At the PET-OMat-S (machine-learned potential) level, V3IrGeSi3 [#146] shows a mean atomic volume of 13.7 Å3/atom.

According to BEEF-vdW, RbNaMg2P2 [#99] has a stiffness matrix element C33 of 32.75 GPa, a stiffness matrix element C44 of 7.50 GPa, a VRH Poisson's ratio of 0.266, a polycrystalline longitudinal elastic wave velocity vl of 4.442 km s⁻¹, a polycrystalline transverse sound velocity of 2.508 km s⁻¹ and a Debye temperature from elastic constants of 281.2 K.

At the HSE06 level, TaIrCo4 [#216] shows a calculated electronic band gap of 0.00 eV.

At the HSE06 level, CaAg2In [#225] shows a lowest ω_opt(Γ) (< 0 if imaginary) of 66.18 1/cm.

At the HSE06 level, Mg3Hg3S4Se2 [#156] shows a calculated smallest valence-to-conduction band gap at the same k-point of 0.877 eV and a harmonic average of the effective mass of holes over crystal directions of 0.315 m_0.

When ZnAl2Se4 (I-4) is measured, the volume is 23.58 Å³/atom (diffraction). At the r2SCAN level, zinc aluminum selenide (ZnAl2Se4) [#121] shows a mean atomic volume of 24.0 Å3/atom.

At the PBEsol level, Sn4GeSi3 [#160] shows a mean atomic volume of 27.1 Å3/atom.

According to r2SCAN, TaTi2Ru3 [#123] (remark: without LO-TO splitting) has a highest optical phonon frequency at Γ of 313 1/cm.

At the HLE17 level, Ga5AlPN5 [#156] shows a calculated electronic band gap of 0.00 eV.

At the PET-OMat-S (machine-learned potential) level, SrCaO4 [C2] (+1.5% biaxial strain in the (001) plane) shows a strain energy per atom of 2.544 meV/atom and an avg. in-plane stress (+ = tension) of 1.870 GPa.

According to GFN1-xTB (tight binding), Ge2Sn5C [#25] (remark: doubtful: it relaxed to a cell whose proportions differ from the given one's by over 8%; without LO-TO splitting) has a highest optical phonon frequency at Γ of 480 1/cm.

According to PBEsol, Cu2SiSe3 [Cmc21] (remark: without LO-TO splitting) has a highest optical phonon frequency at Γ of 420 1/cm.

According to TM, CdI2-type hafnium disulfide (+1.2% shear, axes [1-100] and [11-20]) has a calculated smallest valence-to-conduction band gap at the same k-point of 1.967 eV.

At the PBEsol level, InZrF5 [#44] shows a lowest ω_opt(Γ) (< 0 if imaginary) of 28.28 1/cm, an orientationally averaged electronic relative permittivity εr,∞ of 2.528 and a static refractive index n(0) averaged over directions of 1.590.

At the LDA level, ZnCd3Se4 [#215] (remark: doubtful: it includes the strain energy of another functional's geometry) shows a ΔEf of -0.56 eV per atom.

According to r²SCAN+SOC, YCu4Zn2 [#139] (+2.25% isotropic strain within the (001) plane) has a density of states N(E) averaged over approximately EF ± 0.2 eV of 0.449 states/eV per atom, a strain energy per atom of 10.12 meV/atom and an avg. in-plane stress (+ = tension) of 4.814 GPa.

At the PET-OMat-S (machine-learned potential) level, Ti2CoS3 [#182] (remark: not the ground state; doubtful: the cell and its end members may not have kept one structure) shows an energy of mixing ΔE_mix (reference states: TiS and CoS, both in space group P63/mmc) of 50.34 meV/atom.

At the HSE06 level, Nb2VAu2 [#139] shows a mean atomic volume of 16.6 Å3/atom.

Measurements on SrFeO3 (Pm-3m) find a saturation moment per atom of 0.7 μB (in a saturating field, 4 K, pulsed-field magnetization along [111]). At the r²SCAN+rVV10 level, cubic perovskite strontium ferrate(IV) shows a magnetic moment of 0.78 μB per atom.

According to r2SCAN, HfNbTa2Ge2 [#63] has a ΔEf of -0.51 eV per atom.

At the OFR2 level, WMo2 [P4/nmm] (remark: doubtful) shows a density of states N(E) averaged over approximately EF ± 0.2 eV of 0.537 states/eV per atom.

According to GW (G0W0@r²SCAN), CdZnTe2 [#25] (-1% isotropic strain within the (001) plane) has a calculated electronic band gap of 1.90 eV.

At the LDA level, BaCu2GeSe4 [#23] (+0.75% isotropic strain within the (001) plane) shows a mean atomic volume of 24.1 Å3/atom.

At the r2SCAN level, MgInGa4S8 [#216] (uniaxial [111] strain of -3%, laterally clamped) shows a lowest ω_opt(Γ) (< 0 if imaginary) of 69.06 1/cm.

At the r2SCAN level, Sr2AuO2Br [R-3m] (remark: doubtful) shows a harmonic average of the effective mass of holes over crystal directions of 6.385 m_0.

According to LAK, Zn2Ge2Bi3As [#5] has a calculated electronic band gap of 0.00 eV.

At the HISS level, Sr2ZnO2Cl2 [#139] shows an electron band mass of 0.39 m_0.

According to LDA, Ca3Se2Te [P-3m1] has a calculated smallest valence-to-conduction band gap at the same k-point of 2.129 eV.

According to rVV10, Bi2AsP5S12 [Pm] has a harmonic average of the effective mass of holes over crystal directions of 0.843 m_0 and a maximum phonon frequency at Γ (simulation cell) of 474.8 1/cm.

At the SevenNet-l3i5 (machine-learned potential) level, NbTi2 [#227] shows a ΔEf of 0.11 eV per atom.

According to r2SCAN, B2Al4Sb5As [#156] has a mean atomic volume of 24.6 Å3/atom.

According to HSE06, stannite ZnAg2SnTe4 has an electron band mass of 0.07 m_0.